{"compound": "BaSnO2", "space_group": "P4mm, no. 99", "method": "r²SCAN+rVV10", "remark": "doubtful: it includes the strain energy of another functional's geometry", "formation enthalpy [eV per atom]": -2.12}
{"compound": "ordered Mg0.6Cd0.4O", "space_group": "Immm, no. 71", "method": "MACE-MPA-0+D3(BJ) (machine-learned potential)", "average volume per atom [Å^3/atom]": 11.0}
{"compound": "ZrSi3C4", "space_group": "P3m1, no. 156", "method": "MACE-MPA-0 (machine-learned potential)", "lowest optical phonon frequency at Γ (imaginary shown as negative) [cm^-1]": 68.79}
{"compound": "Ni2Al", "space_group": "P-3m1", "system": "+3% uniaxial strain along [11-20]", "method": "r2SCAN", "average transverse strain [%]": -1.176}
{"compound": "Ge3Si", "space_group": "P3m1", "method": "PBEsol", "lowest optical phonon frequency at Γ (imaginary shown as negative) [cm^-1]": 49.37}
{"compound": "ordered Ga0.75Al0.25P0.5As0.5", "space_group": "I212121, no. 24", "method": "r²SCAN+D3(BJ)", "computed energy band gap [eV]": 1.60}
{"compound": "HfSi5Ge6", "space_group": "Cm, no. 8", "method": "SevenNet-l3i5 (machine-learned potential)", "remark": "without LO-TO splitting", "highest optical phonon frequency at Γ [cm^-1]": 397}
{"compound": "YGe2TaO6", "space_group": "Fm-3m", "method": "MACE-MPA-0 (machine-learned potential)", "average volume per atom [Å^3/atom]": 14.5}
{"compound": "Li3Te4SbO12", "space_group": "P1, no. 1", "method": "HSE06", "computed minimum direct band gap [eV]": 3.797}
{"compound": "GeSiCSn", "space_group": "P3m1", "system": "at 8 GPa", "method": "PBEsol", "remark": "doubtful: the average over energy may be far from the value at the Fermi level itself, and can even change the other way", "mean density of states in a window of roughly ±0.4 eV centred on E_F [states/eV per atom]": 0.202}
{"compound": "Ga2SeS", "space_group": "P63mc", "system": "-2% uniaxial strain along [1-100]", "method": "PBE+D3(BJ)", "harmonic average of the effective mass of holes over crystal directions [m0]": 0.336, "strain energy [meV atom⁻¹]": 2.915, "uniaxial stress (tension positive) [GPa]": -1.883}
{"compound": "ordered Sn0.25Ge0.5Si0.25O2", "space_group": "C2/m, no. 12", "system": "biaxially strained by -1% in the (001) plane", "method": "MS2", "average volume per atom [Å^3/atom]": 9.6}
{"compound": "Sn2PtS5Se", "space_group": "Cm, no. 8", "system": "biaxially strained by +1% in the (100) plane", "method": "PBE+D3(BJ)", "maximum first-shell S–neighbour separation r_max [Å]": 2.615, "strain along the (100) plane normal [%]": -0.384}
{"compound": "gold", "space_group": "Im-3m, no. 229", "measured": "Au (Fm-3m): volume 16.96 Å³/atom (diffraction)", "method": "AM05", "average volume per atom [Å^3/atom]": 17.0}
{"compound": "GaAlBAs3", "space_group": "P3m1, no. 156", "system": "+1.6% (0001) biaxial strain, out-of-plane dimension fixed", "method": "PBE", "mean nearest-neighbour (NN) spacing [Å]": 2.306, "shortest Al–X distance (X in the first shell) [Å]": 2.434, "maximum first-shell Al–neighbour separation r_max [Å]": 2.474}
{"compound": "ordered In0.6Al0.4P", "space_group": "R3m, no. 160", "method": "PET-MAD-S 1.6 (machine-learned potential)", "bulk modulus B_0 [GPa]": 70}
{"compound": "RbO4Cl", "space_group": "F-43m, no. 216", "system": "+2.4% (001) biaxial strain, out-of-plane dimension fixed", "method": "PBE", "strain energy [meV atom⁻¹]": 1.226, "avg. in-plane stress (+ = tension) [GPa]": 0.536}
{"compound": "Ca2AlTaO6", "space_group": "P4/mmm", "system": "on the lattice of Pb2AlTaO6", "method": "PBE", "mean nearest-neighbour (NN) spacing [Å]": 2.096, "Ca-site bond length averaged over the 12 nearest neighbours [Å]": 2.827}
{"compound": "Hg2ZnSeTe2", "space_group": "Imm2", "method": "PET-OMat-S (machine-learned potential)", "average volume per atom [Å^3/atom]": 32.2}
{"compound": "3R-molybdenum disulfide", "system": "biaxially strained by -0.5% in the (0001) plane", "measured": "MoS2 (P63/mmc): electron mass 0.85 m_e (approximate, electron-doped surface layer, density of order 1e13 cm-2, ARPES)", "method": "non-SCC DFTB+LJ (tight binding)", "electron effective mass m* [m0]": 0.92}
{"compound": "TiSiC2", "space_group": "R3m, no. 160", "system": "biaxially strained by +2% in the (0001) plane", "method": "PBEsol", "average volume per atom [Å^3/atom]": 11.9}
{"compound": "ScB5N6", "space_group": "P-62m", "system": "on the lattice of AlB5N6", "method": "PBE+D3(BJ)", "mean nearest-neighbour (NN) spacing [Å]": 1.477, "Sc-site bond length averaged over the 3 nearest neighbours [Å]": 1.915}
{"compound": "antimony telluride", "system": "two-dimensional structure, uniaxial Δa/a_0 = +0.8%, with a the shortest lattice vector", "method": "HSE06@PBE", "ionisation energy [eV]": 5.22}
{"compound": "tetrataenite (NiFe)", "measured": "a = 2.533, c = 3.582 Å (tetrataenite, X-ray diffraction); NiFe (tetrataenite, P4/mmm): density 8.275 g/cm³ (calculated from cell)", "method": "PBE", "crystallographic density D_x [g cm⁻³]": 8.408, "mean nearest-neighbour (NN) spacing [Å]": 2.514, "unit cell dimension a [Å]": 2.514, "cell length c [Å]": 3.580, "minimum distance from Ni to any other atom [Å]": 2.514}